At the HSE06 level, Y2SCl4 (C2/c) shows a calculated smallest direct band-gap energy E$_{g}$,dir of 4.59 eV and a calculated SOC-corrected band gap of 4.58 eV.

At the r2SCAN+rVV10 level, NpF$_{5}$ (C2/c, No. 15) shows a calculated smallest direct band-gap energy E$_{g}$,dir of 1.36 eV and a calculated SOC-corrected band gap of 1.31 eV.

According to r2SCAN+rVV10, Tl$_{3}$La$_{2}$NpTe$_{6}$ (C2/m, No. 12) has a calculated smallest direct band-gap energy E$_{g}$,dir of 1.23 eV and a calculated SOC-corrected band gap of 1.03 eV.

According to r2SCAN, LiLaOSe (P4/nmm, No. 129) has a calculated smallest direct band-gap energy E$_{g}$,dir of 3.33 eV.

At the HSE06 level, TlPaNpO$_{6}$ (Imma, No. 74) shows a calculated smallest direct band-gap energy E$_{g}$,dir of 3.74 eV.

According to HSE06, KAgGeF$_{6}$ (P312, No. 149) has a calculated smallest direct band-gap energy E$_{g}$,dir of 4.97 eV, a calculated SOC-corrected band gap of 4.82 eV and a calculated minimum direct band gap with spin-orbit coupling of 4.85 eV.

According to r2SCAN+rVV10, CaLaCuTe$_{3}$ (Cmcm, No. 63) has a calculated smallest direct band-gap energy E$_{g}$,dir of 1.20 eV and a calculated SOC-corrected band gap of 0.82 eV.

According to HSE06, Li$_{5}$FeSi$_{2}$O$_{8}$ (C2, No. 5) has a calculated smallest direct band-gap energy E$_{g}$,dir of 4.02 eV.

According to HSE06, RbNaMgTe2 (I-4m2) has a calculated smallest direct band-gap energy E$_{g}$,dir of 2.75 eV, a calculated SOC-corrected band gap of 2.49 eV and a calculated minimum direct band gap with spin-orbit coupling of 2.54 eV.

At the r2SCAN+U+rVV10 level, RbCuMnBr$_{6}$ (C2, No. 5) shows a calculated smallest direct band-gap energy E$_{g}$,dir of 0.49 eV.

According to HSE06, RbYbP4O12 (P21/c) has a calculated smallest direct band-gap energy E$_{g}$,dir of 5.02 eV.

According to r2SCAN+rVV10, C$_{14}$H$_{19}$NO$_{3}$ (Cc, No. 9) has a calculated smallest direct band-gap energy E$_{g}$,dir of 3.35 eV.

According to HSE06, Co(HSeO$_{3}$)$_{2}$·2H$_{2}$O (P2$_{1}$/c, No. 14) has a calculated smallest direct band-gap energy E$_{g}$,dir of 4.43 eV.

At the HSE06 level, Ca$_{2}$PbHfO$_{6}$ (P2$_{1}$/c, No. 14) shows a calculated smallest direct band-gap energy E$_{g}$,dir of 4.13 eV, a calculated SOC-corrected band gap of 3.89 eV and a calculated minimum direct band gap with spin-orbit coupling of 4.15 eV.

According to GW (G₀W₀@r2SCAN), arsenopyrite FeAsS has a calculated smallest direct band-gap energy E$_{g}$,dir of 0.99 eV, a quasiparticle weight at the valence band maximum of 0.67, a renormalisation factor Z at the conduction-band minimum of 0.68, a calculated SOC-corrected band gap of 0.87 eV and a calculated minimum direct band gap with spin-orbit coupling of 0.98 eV. As measured, FeAsS (P21/c) has a band gap of 0.78 eV.

At the r2SCAN+rVV10 level, BaCaMnTe$_{3}$ (Pnma, No. 62) shows a calculated smallest direct band-gap energy E$_{g}$,dir of 1.45 eV and a calculated SOC-corrected band gap of 1.37 eV.

According to HSE06, NaLi$_{3}$Pa$_{2}$S$_{6}$ (C2/m, No. 12) has a calculated smallest direct band-gap energy E$_{g}$,dir of 1.54 eV.

At the r2SCAN+rVV10 level, Pt3I8 (P41212) shows a calculated smallest direct band-gap energy E$_{g}$,dir of 0.65 eV and a calculated SOC-corrected band gap of 0.53 eV.

According to HSE06, Tl$_{2}$NpI$_{4}$Br$_{2}$ (C2/m, No. 12) has a calculated smallest direct band-gap energy E$_{g}$,dir of 2.35 eV.

According to HSE06, La(BH4)3 (Fm-3c) has a calculated smallest direct band-gap energy E$_{g}$,dir of 6.08 eV and a calculated SOC-corrected band gap of 6.02 eV.

According to HSE06, C6H15N3O7 (P21) has a calculated smallest direct band-gap energy E$_{g}$,dir of 5.75 eV and a calculated SOC-corrected band gap of 5.73 eV.

According to r2SCAN+rVV10, CaPb$_{2}$SnSe$_{4}$ (P2/m, No. 10) has a calculated smallest direct band-gap energy E$_{g}$,dir of 0.32 eV and a calculated SOC-corrected band gap of 0.00 eV.

According to HSE06, GaNb$_{4}$Te$_{4}$Se$_{4}$ (F$\bar{4}$3m, No. 216) has a calculated smallest direct band-gap energy E$_{g}$,dir of 0.85 eV.

At the HSE06 level, SrTa$_{2}$O$_{6}$ (Pnma, No. 62) shows a calculated smallest direct band-gap energy E$_{g}$,dir of 4.86 eV, a calculated SOC-corrected band gap of 4.84 eV and a calculated minimum direct band gap with spin-orbit coupling of 4.84 eV. Measurements on it find a band gap of 4.4 eV (orthorhombic) and a band gap of 4.4 eV (powder, diffuse-reflection absorption spectroscopy).

According to HSE06, CoTa$_{2}$S$_{6}$ (C2/m, No. 12) has a calculated smallest direct band-gap energy E$_{g}$,dir of 0.51 eV and a calculated SOC-corrected band gap of 0.45 eV.

According to r2SCAN+rVV10, SbOBr (C2/m, No. 12) has a calculated smallest direct band-gap energy E$_{g}$,dir of 2.36 eV and a calculated SOC-corrected band gap of 1.95 eV.

At the HSE06 level, Ag$_{3}$CuSe$_{2}$ (I4$_{1}$32, No. 214) shows a calculated smallest direct band-gap energy E$_{g}$,dir of 0.56 eV, a calculated SOC-corrected band gap of 0.56 eV and a calculated minimum direct band gap with spin-orbit coupling of 0.56 eV.

According to HSE06, α-RuP$_{4}$ (P2$_{1}$/c, No. 14) has a calculated smallest direct band-gap energy E$_{g}$,dir of 1.61 eV and a calculated SOC-corrected band gap of 1.49 eV. Experiment gives RuP4 (P21/c) a band gap of 0.38 eV (r, CdP4 type, powder, 300 to 500 K, thermal gap, twice the resistivity activation energy, resistivity vs temperature).

At the r2SCAN level, PrGdAg$_{2}$O$_{4}$ (P$\bar{3}$m1, No. 164) (remark: 4f levels left out) shows a calculated smallest direct band-gap energy E$_{g}$,dir of 2.97 eV.

According to r2SCAN+rVV10, Mg$_{2}$In$_{2}$S$_{5}$ (P$\bar{3}$m1, No. 164) has a calculated smallest direct band-gap energy E$_{g}$,dir of 1.64 eV.

According to HSE06, LaAlO$_{3}$ (P$\bar{1}$, No. 2) has a calculated smallest direct band-gap energy E$_{g}$,dir of 6.02 eV and a calculated SOC-corrected band gap of 6.02 eV. Experiment gives LaAlO3 (R-3c) a band gap of 5.6 eV (single crystal, optical measurement). Experiment gives LaAlO3 (perovskite, R-3c) a band gap of 5.6 eV.

At the HSE06 level, CuZn$_{2}$(PO$_{4}$)$_{2}$ (P$\bar{1}$, No. 2) shows a calculated smallest direct band-gap energy E$_{g}$,dir of 4.04 eV.